crystal & symmetry & case & theory & remark & result & experiment \\
\hline
MgLu2CoO6 & R-3 & - & HSE06 & - & volume per atom 10.5 Å3/atom & - \\
ReSeTe3Ti & P3m1, No. 156 & - & PBEsol & doubtful: it includes the strain energy of another functional's geometry & E_form -0.21 eV/atom & - \\
Bi8S9Te3 & Pm, No. 6 & - & vdW-DF2 & - & hole conductivity effective mass (directional harmonic mean) 1.075 m0 & - \\
PtTa5 & Cmmm, No. 65 & - & WC & - & E_form -0.24 eV/atom & - \\
CuNiTaZn & F-43m, No. 216 & - & r2SCAN & - & calculated density 11.65 g/cm^3; average nearest-neighbor distance ⟨dNN⟩ 2.574 Å; unit cell dimension a 5.945 Å; average nearest-neighbor distance at the 8-coordinate Ta site 2.574 Å & - \\
Au2CuSbSe4 & I-42m, No. 121 & - & r2SCAN & - & D(E) averaged from about 0.4 eV below to about 0.4 eV above EF 0.453 states/eV per atom; highest Γ-point phonon frequency of the simulation cell 184.8 cm^-1 & - \\
B20 manganese monogermanide & - & - & PBEsol & - & total magnetic moment per atom 0.93 μB per atom & saturation moment per atom 0.95 μB (B20, in a saturating field, 5 K, approximate; field-induced technical saturation above about 13 T, helimagnet, magnetization curves) \\
BrISr & C2/m, No. 12 & - & DD-RSH-CAM & - & calculated minimum direct energy gap 6.519 eV & BrISr (Pnma): optical gap 5.7 eV (78 K) \\
HgMg3Te4 & Amm2, No. 38 & under uniaxial strain of -2% in the [001] direction & HSE06 & - & calculated minimum direct energy gap 1.718 eV & - \\
BiGeTe3 & R-3, No. 148 & - & HSE06+D3(BJ) & without LO-TO splitting & top zone-centre optical mode 301 cm^-1 & - \\
BaCa3Pd & Pm-3m, No. 221 & - & LDA & - & bulk elastic modulus 28 GPa & - \\
ZrIr2Zn & P4/mmm & +1.5% biaxial strain in the (110) plane, other dimensions held & HSE06 & without LO-TO splitting & top zone-centre optical mode 210 cm^-1 & - \\